{"compound": "Ca3Pd2Pt", "space_group": "P4/mmm", "method": "r²SCAN", "mean atomic volume [Å^3/atom]": 21}
{"compound": "SrAm2Ti2O7", "space_group": "I4/mmm", "method": "r²SCAN+U", "mean atomic volume [Å^3/atom]": 13}
{"compound": "HfPd5", "space_group": "Cmmm", "method": "r²SCAN", "mean atomic volume [Å^3/atom]": 16}
{"compound": "Sc6AgIn3", "space_group": "P2_1/m", "method": "r²SCAN", "mean atomic volume [Å^3/atom]": 22}
{"compound": "CaIrGe", "space_group": "P4/nmm", "method": "r²SCAN", "mean atomic volume [Å^3/atom]": 20}
{"compound": "BaMg5Ge2", "space_group": "Immm", "method": "r²SCAN", "mean atomic volume [Å^3/atom]": 24}
{"compound": "elpasolite Cs2KAlF6", "space_group": "Fm-3m", "method": "r²SCAN", "mean atomic volume [Å^3/atom]": 17}
{"compound": "Ag2MgInS4", "space_group": "I-4", "method": "r²SCAN", "mean atomic volume [Å^3/atom]": 24}
{"compound": "C12H16N2O12", "space_group": "P-1", "method": "r²SCAN+rVV10", "mean atomic volume [Å^3/atom]": 9, "measured": "volume 9.24 Å³/atom (293 K, diffraction)"}
{"compound": "ScPd4", "space_group": "Imma", "method": "r²SCAN", "mean atomic volume [Å^3/atom]": 16}
{"compound": "K2Tl2MnCl6", "space_group": "C2/m", "method": "r²SCAN+U+rVV10", "mean atomic volume [Å^3/atom]": 30}
{"compound": "LiPuZrSe4", "space_group": "Imma", "method": "r²SCAN+rVV10", "mean atomic volume [Å^3/atom]": 27}